## LiRaCl3 in I4/mcm
r²SCAN results
atomic volume: 24.4 A^3/atom

## Cs2AgGeCl5 in C2/m
r²SCAN results
atomic volume: 31.8 A^3/atom

## TaNb2GaC2 in P63/mmc
r²SCAN results
atomic volume: 13.3 A^3/atom

## V2MoO8 in Cm
r²SCAN results
atomic volume: 13.3 A^3/atom
experiment: V2MoO8 (Cmm2): volume = 13.18 Å³/atom (diffraction)

## La2ZnAs4 in P-4m2
r2SCAN+rVV10 results
atomic volume: 23.6 A^3/atom

## MgZnO2 in Pna21
r²SCAN results
atomic volume: 11.8 A^3/atom

## antiperovskite La3PbC
r²SCAN results
atomic volume: 28.8 A^3/atom

## RhPb6 in P4/mmm
r²SCAN results
atomic volume: 28.1 A^3/atom

## HfAg in P4/nmm
r²SCAN results
atomic volume: 19.7 A^3/atom

## Ti5N3S2 in R-3m
r²SCAN results
atomic volume: 11.5 A^3/atom

## BHS2 in Cc
r²SCAN results
atomic volume: 13.9 A^3/atom

## RbBaInI4 in I212121
r2SCAN+rVV10 results
atomic volume: 41.6 A^3/atom

## CsRbO in F-43m
r2SCAN+rVV10 results
atomic volume: 27.5 A^3/atom

## ZnIn2SnN4 in I-4
r²SCAN results
atomic volume: 14.5 A^3/atom

## thallium indium diselenide (TlInSe2) in P2/m
r2SCAN+rVV10 results
atomic volume: 26.5 A^3/atom
experiment: TlInSe2 (I4/mcm): volume = 27.90 Å³/atom (diffraction)

## Li2MgZrF8 in I-4
DFT-LDA results
atomic volume: 9.9 A^3/atom

## BaBe2S3 in Cmcm
r²SCAN results
atomic volume: 20.1 A^3/atom

## K2InGaTe4 in I-42m
r2SCAN+rVV10 results
atomic volume: 32.8 A^3/atom

## ThAg2Hg in Fm-3m
GGA-PBEsol results
atomic volume: 21.6 A^3/atom

## ThCuAsO in P4/nmm
r²SCAN results
atomic volume: 16.6 A^3/atom

## Cu2SeS in P3m1
r²SCAN results
atomic volume: 18.6 A^3/atom

## NaZn2AlO4 in I-42m
r²SCAN results
atomic volume: 11.7 A^3/atom

## MgAlB in F-43m
r²SCAN results
atomic volume: 13.8 A^3/atom

## WOI4 in I4/m
r2SCAN+D4 results
atomic volume: 31.5 A^3/atom